DFT results

| crystal | space group | case | method | average volume per atom [Å3/atom] | observed |
|---|---|---|---|---|---|
| Au3In | Pmmn | +1.5% biaxial strain in the (001) plane | DFT-r2SCAN | 18.5 | unstrained Au3In (Pmmn): volume = 17.98 Å³/atom (diffraction) |
| As$_{2}$Ni$_{2}$Sr | I4/mmm | +3% biaxial strain in the (100) plane | DFT-PBEsol | 17.9 | - |